Computed values

We ran r²SCAN on the (10-11) surface of Ca3N2 in P-3m1 (8.9 Å film) and found that its ionisation energy is 2.48 eV.

We ran PBEsol on a (0 1 0)-oriented surface of beta-diboron trioxide (4.6 Å thick) and found that its ionisation energy is 7.78 eV.

When a (112̄0)-oriented surface of ordered Hg₀.₅Zn₀.₅Se₀.₅Te₀.₅ in #156 (10.7 Å thick) is calculated with HISS, the ionisation energy is 5.80 eV.

When a (1 0 1)-oriented surface of Sr₂Sb₂Te in #139 (12.5 Å thick) is calculated with MS0, the ionisation energy is 2.68 eV.

We ran HSE06 on a (0 1 0)-oriented surface of BaSI in #12 (9.5 Å thick) and found that its ionisation energy is 5.08 eV.

When a (0 1 0)-oriented surface of ordered Mg₀.₂₅Cd₀.₇₅S₀.₂₅Se₀.₇₅ in #8 (8.5 Å thick) is calculated with PBEsol, the ionisation energy is 6.01 eV.

When Ti_Sb in a sheet of SbBO₃ (1/6 substitution) is calculated with HSE06 (remark: doubtful), the ionisation energy is 5.21 eV.

We ran r²SCAN on a sheet of InGeTe₃ in #162 (thickness of 2 layers) and found that its ionisation energy is 5.47 eV.

When the (001) surface of RbAgS3 in C2/c (10.5 Å film) is calculated with r²SCAN, the ionisation energy is 4.79 eV.

When the (001) surface of CaZnP in C2/m (12.5 Å film) is calculated with PBEsol+D3(BJ), the ionisation energy is 3.00 eV.

We ran SCAN+rVV10 on a sheet of chlorothiodithiazyl chloride (N₂S₃Cl₂) (remark: doubtful) and found that its ionisation energy is 6.41 eV.

When a sheet of cobalt(II) fluorosulfate (CoS₂O₆F₂) in #147 (layer number N = 1) is calculated with rVV10, the ionisation energy is 6.57 eV.

When S_Se in a sheet of ScAgP₂Se₆ (1/18 substitution) is calculated with PBEsol, the ionisation energy is 5.62 eV.

We ran HSE06 on a (0 1 0)-oriented surface of Sr₂CaP₄ in #43 (4.3 Å thick) and found that its ionisation energy is 3.50 eV.

We ran HSE06 on a sheet of zinc molybdenum oxide (ZnMoO₄) and found that its ionisation energy is 8.78 eV.

When the (11-20) surface of KIrS2 in R3m (16.6 Å film) is calculated with PBEsol, the ionisation energy is 3.41 eV.

We ran PBEsol+D3(BJ) on a (0 0 1)-oriented surface of calcium nitride fluoride (Ca₂NF) in #227 (9.9 Å thick) and found that its ionisation energy is 2.33 eV.

We ran HSE06 on the (001) surface of Cd2SiO4 in Fddd (5.9 Å film) and found that its ionisation energy is 7.66 eV.

When Sb2Se3 (orthorhombic, Pbnm setting, Pnma) is measured, the ionisation energy is 5.13 eV ((100) face, XPS valence band edge and secondary electron cut-off). We ran optB88-vdW on the (010) surface of Sb2Se3 in P21/m (6.0 Å film) and found that its ionisation energy is 5.84 eV.

We ran r2SCAN+rVV10 on the (10-10) surface of Cu2FeAlO4 in P-3m1 (9.8 Å film) and found that its ionisation energy is 4.99 eV.

We ran AM05 on a (001) film of Ni2PtF8 (about 8 Å thick (on the ordered crystal's own axes), with Cl for the outermost F) and found that its ionisation energy is 6.44 eV.

When a (1 1 0)-oriented surface of Al₂SbBi in #122 (8.8 Å thick) is calculated with r²SCAN, the ionisation energy is 4.81 eV.

We ran MS1 on a (1 0 1)-oriented surface of KGaPo₂ in #140 (8.2 Å thick) and found that its ionisation energy is 4.54 eV.

When Se_Te[0] (next to 2 Mo and 1 W) in a sheet of WMo₂Se₃Te₃ (simulation box of 27 atoms) is calculated with sX-LDA (remark: doubtful), the ionisation energy is 5.26 eV.